AgBa₂KSb₂ [P6̄m2] by GGA-PBEsol -> density of states within about 0.4 eV of the Fermi level 0.267 states/eV per atom
IrMn₂O₄ [Imma], Imma ordered phase, 62% dissimilar pairs by r²SCAN (remark: not the ground state) -> density of states within about 0.4 eV of the Fermi level 0.415 states/eV per atom, spin polarisation near the Fermi level 42.35 %, largest spin moment on one atom 4.251 μB, energy relative to the Cmmm order 182.6 meV/atom
low-temperature orthorhombic La₂NiO₄ by GGA-PBEsol (remark: doubtful: it relaxed to a cell whose proportions differ from the given one's by over 8%) -> density of states within about 0.4 eV of the Fermi level 0.270 states/eV per atom, spin polarisation near the Fermi level -42.66 %, largest spin moment on one atom 0.428 μB; vs experiment: ordered moment = 1.7 μB (for Ni, roughly, by neutron diffraction)
orthorhombic CoMnSi, uniaxial strain ε = +2% along [010] by LAK -> density of states within about 0.4 eV of the Fermi level 0.238 states/eV per atom, spin polarisation near the Fermi level 27.13 %, largest spin moment on one atom 3.476 μB; vs experiment: unstrained CoMnSi (TiNiSi type, Pnma): ordered moment = 2.6 μB (for Mn)
Y2C3 [I-43d], +2.4% uniaxial strain along [001] by rev-vdW-DF2 -> density of states within about 0.4 eV of the Fermi level 0.361 states/eV per atom
Ag₄Al₃GaTe₈ [Cm], uniaxial strain ε = -1.5% along [001] by r²SCAN -> density of states within about 0.4 eV of the Fermi level 0.068 states/eV per atom, energy relative to the unstrained cell 1.024 meV/atom, uniaxial stress, positive in tension -0.698 GPa
AsLa₂Se [Fmmm] by r²SCAN -> density of states within about 0.4 eV of the Fermi level 0.419 states/eV per atom, energy relative to the Pmmn order -2.027 meV/atom
CoCu₄In₃Ni₄ [P3m1], pressure: 3 GPa by SCAN+rVV10 -> density of states within about 0.4 eV of the Fermi level 0.480 states/eV per atom, spin polarisation near the Fermi level -15.17 %, largest spin moment on one atom 1.968 μB
P₂Pd₈Sb [C2/m], ε_biax = -1.5% in the (100) plane by HSE -> density of states within about 0.4 eV of the Fermi level 0.275 states/eV per atom
Cr₃Mo₃Si₂ [R3̄], pressure: 5 GPa by MS2 -> density of states within about 0.4 eV of the Fermi level 0.583 states/eV per atom
Co₆HfSi₆TaTi [Fmm2], pressure: 5 GPa by r²SCAN -> density of states within about 0.4 eV of the Fermi level 0.462 states/eV per atom
NbTe₂ [P6₃/mmc], ε_biax = -1% in the (0001) plane by r²SCAN -> density of states within about 0.4 eV of the Fermi level 0.629 states/eV per atom
C₆Ge₂Si₅Sn₃ [P3m1] by r²SCAN-L -> density of states within about 0.4 eV of the Fermi level 0.126 states/eV per atom
Al₂CdCu₄Te₈Zn [Amm2] by GGA-PBEsol -> density of states within about 0.4 eV of the Fermi level 0.448 states/eV per atom
Ba₆HgIn₃Zn₂ [Immm] by optB88-vdW -> density of states within about 0.4 eV of the Fermi level 0.746 states/eV per atom
Mo₂Re₂SSe₇ [Cm], uniaxial strain ε = +1.6% along [001] by r²SCAN+rVV10 -> density of states within about 0.4 eV of the Fermi level 0.176 states/eV per atom